Computed values

Q: What does r2SCAN+D4 give for MgZnIn4O8 (F-43m)?
A: The εs is 10.

Q: What does GGA-PBE give for HfSnSi2O8 (I-4m2)?
A: The εs is 12.

Q: What does GGA-PBEsol give for Hf2SnSiO8 (#119)?
A: The εs is 38.

Q: What does GGA-PBEsol give for ordered Cd0.25Mg0.75O (#6)?
A: The εs is 7.

Q: What does GGA-PBEsol give for Li4AlTaO6 (Amm2)?
A: The εs is 11.

Q: What does r²SCAN give for M-YTaO4?
A: The εs is 19.

Task: estimate the GGA-PBEsol result for NaH3SeO5 (#9).
Answer: εs 6

Task: estimate the GGA-PBEsol result for LuInTa2O8 (lutetium indium tantalum oxide) (#3).
Answer: εs 19

Q: What does GGA-PBEsol give for MgZn3Si4O12 (#5)?
A: The εs is 8.

Q: What does r²SCAN give for Sn3GeS6Se2 (P1)?
A: The εs is 9.

Task: estimate the GGA-PBE result for Na2NbSbO6 (#146).
Answer: εs 12

Q: What does GGA-PBEsol give for fluorite-type MgF2?
A: The εs is 9.
As measured, MgF2 (phase not stated) has a static permittivity of 5.5 (at radar frequencies).

Task: estimate the GGA-PBEsol result for ordered Si0.5Ge2.5N4 (#166).
Answer: εs 15

Q: What does GGA-PBEsol give for MgZn2O3 (magnesium zinc oxide) (#156) (remark: doubtful)?
A: The εs is 9.

Task: estimate the GGA-PBEsol result for ordered AlAs0.75P0.25 (#215) (remark: doubtful).
Answer: εs 11

Q: What does GGA-PBEsol give for NaLiTaNbO6 (#146)?
A: The εs is 48.

Q: What does GGA-PBE give for MgCu2TiO4 (magnesium copper titanium oxide) (#12) (remark: doubtful)?
A: The εs is 59.

Q: What does GGA-PBE give for CaF2 (Fm-3m)?
A: The εs is 8.
Measurements on CaF2 (Fm-3m) find a static permittivity of 6.8 (at 300 K, by the method of substitution, on single crystals).

Task: estimate the r²SCAN result for cubic Na3SbSe4 (I-43m).
Answer: εs 15

Task: estimate the GGA-PBE result for zircon-type BNbO4.
Answer: εs 18

Task: estimate the r2SCAN+D3(BJ) result for GaAlN2 (P3m1).
Answer: εs 9

Task: estimate the GGA-PBEsol result for CsK3Tl4O4 (cesium potassium thallium oxide) (#1).
Answer: εs 11

Task: estimate the GGA-PBE result for YSc2In2N5 (yttrium scandium indium nitride) (#107) (remark: doubtful).
Answer: εs 95

Task: estimate the GGA-PBE result for ScInAl2N4 (scandium indium aluminum nitride) (#166).
Answer: εs 32